GGA-PBE predicts that HfZrO4 (R-3m) has a calculated E_g (direct) of 3.618 eV.
optB88-vdW predicts that a free-standing 2D crystal of germanium telluride (GeTe) has an ionization energy of 4.48 eV.
PET-OMat-S+D3(BJ) (machine-learned potential) predicts that AlGaN2 (P3m1, no. 156) (under uniaxial strain of +1.5% in the [1-100] direction, other dimensions fixed) has a softest optical mode frequency at q = 0 (negative if unstable) of 182.3 1/cm.
GFN1-xTB (tight binding) gives SnSi11 (P-4m2, no. 115) a Θ_D (elastic) of 466.4 K.
GGA-PBEsol predicts that NiCoFe2 (P4/mmm, no. 123) (under biaxial strain of -1% in the (001) plane) has a density of states N(E) averaged over approximately E_F ± 0.2 eV of 1.217 states/eV per atom, an average Fermi velocity of 2.342 10⁵ m/s, a spin polarisation in the vicinity of the Fermi level of -76.01 %, a highest spin magnetic moment among all atomic sites of 2.667 Bohr magnetons, a strain-induced change in total energy of 0.962 meV atom⁻¹ and an average in-plane normal stress (+ tensile, − compressive) of -1.253 GPa.
When Bi2ZnK4 (C2221) is measured, the volume is 40.82 Å³/atom (293 K, diffraction). r²SCAN predicts that Bi2ZnK4 (C2221, no. 20) has a mean atomic volume of 41.0 Å^3/atom.
As measured, Li (bcc, Im-3m) has a bulk modulus of 11.8 GPa. GGA-PBE predicts that fcc lithium has an incompressibility of 14 GPa.
As measured, SnPt3 (L1_2, Pm-3m) at ambient pressure has a = 4.01 Å (298 K). r²SCAN gives Cu3Au-type SnPt3 (pressure: 7.5 GPa) a unit-cell parameter a of 3.988 Å, a D_calc of 18.43 g/cm^3, an average nearest-neighbour interatomic distance of 2.820 Å, a shortest Sn nearest-neighbour distance of 2.820 Å, a largest Sn–ligand distance in the first coordination shell of 2.820 Å and a (V − V_0)/V_0 of -3.044 %.
GGA-PBE gives In2PSb (P3m1) (P3m1 order with 38% unlike pairs) a formation energy per atom of -0.11 eV/atom.
rev-vdW-DF2 predicts that SnWS3Se (P3m1, no. 156) has a unit-cell parameter a of 3.503 Å, a unit-cell parameter c of 11.96 Å, a D_calc of 6.238 g/cm^3 and an average nearest-neighbour interatomic distance of 2.523 Å.
GGA-PBE predicts that PbGe7 (P3m1, no. 156) has a density of states N(E) averaged over approximately E_F ± 0.2 eV of 0.143 states/eV per atom.
Measurements on SiO2 (P42/mnm) find a highest zone-centre phonon of 966.2 cm⁻¹ (Raman). Vashishta (force field) gives high quartz (silica) (remark: without LO-TO splitting) a maximum zone-center phonon frequency (no LO-TO splitting) of 592 1/cm.
GGA-PBEsol predicts that Sb2B3N5 (R3m, no. 160) (pressure: 2.5 GPa) has a unit-cell parameter a of 2.827 Å, a unit-cell parameter c of 40.37 Å, a D_calc of 6.169 g/cm^3, an average nearest-neighbour interatomic distance of 1.720 Å, a shortest Sb nearest-neighbour distance of 2.101 Å and a largest Sb–ligand distance in the first coordination shell of 2.334 Å.
GGA-PBE gives elpasolite AlLiNa2H6 a reciprocal of the direction-averaged inverse hole effective mass of 0.634 mₑ.
GGA-PBEsol predicts that zirconium disulfide (ZrS2) (Pa-3, no. 205) has a mean atomic volume of 20.6 Å^3/atom.
r²SCAN predicts that SnCO4 (I-4, no. 82) ((001) biaxial strain, ε_∥ = +2.4%, ε_⊥ = 0) has a calculated E_g (direct) of 3.748 eV.
LDA gives SnTiPb2O6 (P4/mmm, no. 123) a calculated bandgap of 1.76 eV.
rSCAN predicts that CoRh (P-6m2, no. 187) (remark: doubtful: it includes the strain energy of another functional's geometry) has a formation energy per atom of 0.01 eV/atom.
GW (G₀W₀@PBE) gives In2GaAlO6 (P-6m2) (+2% biaxial strain in the (11-20) plane) a calculated bandgap of 3.18 eV.
GGA-PBE gives Zn2TiGeO6 (R3) a D_calc of 5.487 g/cm^3, an average nearest-neighbour interatomic distance of 1.920 Å, a unit-cell parameter a of 5.094 Å, a unit-cell parameter c of 14.03 Å and an average of the 6 shortest interatomic distances from the Ti site of 1.991 Å.
SCAN gives Nb2MoCN2 (P3m1, no. 156) (remark: doubtful: it includes the strain energy of another functional's geometry) a formation energy per atom of -0.68 eV/atom.
GGA-PBEsol predicts that Er3AlN (Pm-3m) has a formation energy per atom of -0.95 eV/atom.
MACE-MPA-0 (machine-learned potential) gives RbV2O5 (Pmmn) a mean atomic volume of 17.0 Å^3/atom.
GGA-PBEsol gives Ti4Si3Ge (Pmmm, no. 47) ((010) biaxial strain, ε_∥ = +2%, ε_⊥ = 0) an average nearest-neighbour interatomic distance of 2.668 Å, a shortest Si nearest-neighbour distance of 2.649 Å and a largest Si–ligand distance in the first coordination shell of 2.890 Å.